Within DFT (r2SCAN), Mg₂AlO₂(BO₃) (space group P2/m) is found to have a calculated least direct gap of 6.19 eV.
Within DFT (r2SCAN), La4NiBe (space group Amm2) is found to have a magnetic moment of 0.12 μB per atom.
Within RPBE, a ThCoSn(210) slab (space group Pnma) is found to have an adsorption energy of whole N2 in RPBE of -0.50 eV.
Pd₄Sb (space group I4/m) was studied in DFT (r2SCAN), where its volume equals 15.9 Å³ per atom.
Within DFT (r2SCAN), Sr(SCN)₂ (space group C2/c) is found to have a magnetic moment of 0.00 μB per atom.
Within DFT (r2SCAN), CaS (space group F-43m) is found to have a magnetic moment of 0.00 μB per atom.
Within DFT (r2SCAN), CsScH₂As₂O₈ (space group P-1) is found to have a volume of 14.2 Å³ per atom. In experiments on CsScH2As2O8 (P21/c), the volume is 13.90 Å³/atom (293 K, diffraction).
Y₃PdAg₂In₃ (space group P-6) was studied in DFT (r2SCAN), where its density equals 7.60 g/cm³, its energy above competing phases equals -11 meV/atom, its cohesive energy equals 3.93 eV/atom and its states at Fermi level equals 0.42 per eV per atom.
The (111) surface of Zr3Ni2 (space group Cmmm) (no spin) was studied in DFT (r2SCAN), where its surface energy equals 1.70 J/m².
a La₂Tl(001) slab (space group I4/mmm) was studied in DFT (PBE), where its work function equals 2.69 eV.
Within VASP (PBEsol, Makov-Payne), F on a fourfold site next to Sn and Al in Y₂O₃ at a relative chemical potential Δμ(O) of −4 eV is found to have a relaxation energy of the first electron of 1.56 eV, an optical depth of the first electron of 2.92 eV and a correlation energy U of -1.11 eV.
GaP with Be impurities at 10^18.5 cm⁻³, grown at 480 °C under conditions corresponding to 0.8 on a scale from anion-poor (0) to anion-rich (1) was studied in VASP (PBEsol), where its log10 of the holes per cm³ equals 18.41, its log10 of the compensating charge per cm³ equals 12.64, its log10 of the solubility per cm³ equals 18.61 and its supersaturation equals -0.0361 eV.
Within VASP (PBEsol, Makov-Payne), the Se impurity in Al₃₉Ga₉N₄₈ strained by −2% is found to have a (+/−) depth of -0.187 eV, a correlation energy U of 0.479 eV and an optical ionisation energy of 0.630 eV.
Within DFT (r2SCAN), Ni₆InSbH₂ (space group Fm-3m) (spin polarisation off) is found to have a density of 9.43 g/cm³, a cohesive energy of 3.87 eV/atom and a states at Fermi level of 0.657 per eV per atom.
θ-TaN (space group P-6m2) was studied in r²SCAN+rVV10, where its density equals 15.12 g/cm³, its energy above competing phases equals 12 meV/atom, its cohesive energy equals 7.99 eV/atom and its states at Fermi level equals 0.03 per eV per atom. As measured, TaN (hexagonal, P-62m) has a cohesive energy of 7.8 eV per atom (atomization enthalpy at 298 K, thermochemical cycle). As measured, TaN (phase not stated) has a density of 14.4 g/cm³.
Within G0W0 from r²SCAN (with r²SCAN's spin-orbit coupling added), hexagonal La2O2S (space group P-3m1) is found to have a calculated least direct gap by G0W0 with spin-orbit coupling of 5.37 eV and a calculated excess of the least direct gap over the band gap by G0W0 with spin-orbit coupling of 0.73 eV.